Calculated properties

Compound, Symmetry, Method, Result, experiment
ordered In0.4Ga0.6Sb, "I-4m2, No. 119", r²SCAN, formation energy from the elements -0.2 eV atom⁻¹, -
PtTe2, "P-3m1, No. 164", optB88-vdW, volume 26 Å^3/atom, volume = 24.43 Å³/atom (diffraction)
Zr5ScRu2Pt4, "I4mm, No. 107", r²SCAN, mass density 11.37 g/cm³; mean nearest-neighbor separation 2.827 Å; a-axis length 4.587 Å; lattice parameter c 20.60 Å; average nearest-neighbor distance around Sc (CN = 8) 2.817 Å; average nearest-neighbor distance around Zr (CN = 8) 2.876 Å, -
WNb6Pd, "I4/mmm, No. 139", r²SCAN, ρph(300 K) in the ab plane 19.75 micro-ohm cm; ρph(300 K) along c 32.56 micro-ohm cm; electron-phonon coupling constant λ 0.497; mean free path of electrons at 300 K 5.474 nm, -